First-principles data

formula & space group & system & method & remark & result & measured \\
\hline
Ta$_6$CN$_2$ & #149 & neutral interstitial oxygen atom (O$_{i}$), 27-atom cell & vdW-DF & - & density of states within about 0.4 eV of the Fermi level 0.362 states/eV per atom & - \\
TaNb$_2$CN$_2$ & #156 & chlorine replacing carbon (ClC), 1 in 4 & revPBE & doubtful & density of states within about 0.4 eV of the Fermi level 0.199 states/eV per atom & - \\
HfTaNbC$_3$ & #107 & - & GGA-PBE & - & density of states within about 0.4 eV of the Fermi level 0.320 states/eV per atom & - \\
alpha-tantalum hemicarbide & #164 & neutral vacancy on the carbon sublattice (VC), 27-atom cell & optB88-vdW & - & density of states within about 0.4 eV of the Fermi level 0.408 states/eV per atom & - \\
PbSnSe$_2$Te & #160 & neutral lead on the tin site (PbSn), 35-atom cell & DFT-LDA & - & density of states within about 0.4 eV of the Fermi level 0.504 states/eV per atom & - \\
HgBa2CuO4 & P4/mmm & Bi substituting for Cu, 1 in 4 & GGA-PBE & doubtful & density of states within about 0.4 eV of the Fermi level 0.217 states/eV per atom & - \\
Co$_2$NiRuSi$_8$ & #123 & - & RPBE & - & density of states within about 0.4 eV of the Fermi level 0.394 states/eV per atom & - \\
NbWS$_3$Se & #156 & arsenic replacing selenium (AsSe), 25% As & GFN1-xTB (tight binding) & - & density of states within about 0.4 eV of the Fermi level 0.697 states/eV per atom & - \\
Fe$_3$Co$_2$Ni & #123 & neutral vacancy on the cobalt sublattice (VCo), 24-atom cell & DFT-LDA & - & density of states within about 0.4 eV of the Fermi level 1.155 states/eV per atom; spin polarisation near the Fermi level -53.53 %; net spin moment of the cell 45.15 μB; largest spin moment on one atom 2.582 μB & - \\
molybdenum mononitride & #194 & neutral interstitial nitrogen (N$_{i}$), 32-atom cell & GGA-PBEsol & - & density of states within about 0.4 eV of the Fermi level 0.375 states/eV per atom & - \\
BaPt$_5$ & #191 & zinc replacing platinum (ZnPt) (6-fold site), 10% Zn & LAK & doubtful: the average over energy may be far from the value at the Fermi level itself, and can even change the other way & density of states within about 0.4 eV of the Fermi level 0.605 states/eV per atom & - \\
Pt$_4$S$_2$Se$_3$Te$_3$ & #156 & - & PBE+D3(BJ) & - & density of states within about 0.4 eV of the Fermi level 0.328 states/eV per atom & - \\
RhCuAl$_4$ & #97 & neutral vacancy on the aluminum sublattice (VAl), 24-atom cell & GGA-PBE & - & density of states within about 0.4 eV of the Fermi level 0.424 states/eV per atom & - \\
NiCu & #221 & germanium replacing copper (GeCu), 12.5% Ge & GGA-PBE & - & density of states within about 0.4 eV of the Fermi level 0.680 states/eV per atom & - \\
Hf$_2$Zr$_2$N$_3$ & #160 & neutral vacancy on the nitrogen sublattice (VN) (next to 3 Hf and 3 Zr), 28-atom cell & GGA-PBE & doubtful & density of states within about 0.4 eV of the Fermi level 0.475 states/eV per atom & - \\
Hf3ZrN4 & Pm-3m & C substituting for N (next to 4 Hf and 2 Zr), 1 in 16 & AM05 & - & density of states within about 0.4 eV of the Fermi level 0.289 states/eV per atom & - \\
Zn$_3$Si$_2$GeP$_6$ & #157 & - & r2SCAN meta-GGA & doubtful: the average over energy may be far from the value at the Fermi level itself, and can even change the other way & density of states within about 0.4 eV of the Fermi level 0.167 states/eV per atom & - \\
LiMg & #38 & neutral vacancy on the magnesium sublattice (VMg), under -1.5% of biaxial strain in the (10-10) plane, 32-atom cell & PBE+D3(BJ) & - & density of states within about 0.4 eV of the Fermi level 0.447 states/eV per atom & - \\
SrNi$_2$As$_2$ & #139 & neutral nickel on the arsenic site (NiAs), under +3% of biaxial strain in the (001) plane (on the ordered crystal's own axes), 25-atom cell & r2SCAN meta-GGA & - & density of states within about 0.4 eV of the Fermi level 0.628 states/eV per atom & - \\
SnPt$_3$S$_2$Se$_6$ & #10 & - & PBE+D3(BJ) & - & density of states within about 0.4 eV of the Fermi level 0.149 states/eV per atom & - \\
AlB2-type hafnium diboride & - & neutral vacancy on the boron sublattice (VB), 24-atom cell & MS2 & - & density of states within about 0.4 eV of the Fermi level 0.235 states/eV per atom & - \\
Li$_2$CdPd & #225 & - & WC & - & density of states within about 0.4 eV of the Fermi level 0.316 states/eV per atom & - \\
NbWSe$_4$ & #164 & - & GFN1-xTB (tight binding) & doubtful: it relaxed to a cell whose proportions differ from the given one's by over 8% & density of states within about 0.4 eV of the Fermi level 0.583 states/eV per atom & - \\
D03-ordered triiron aluminide & - & - & GGA-PBEsol & - & density of states within about 0.4 eV of the Fermi level 0.975 states/eV per atom; spin polarisation near the Fermi level -24.59 %; largest spin moment on one atom 2.300 μB & ordered moment = 1.5 μB (for Fe) \\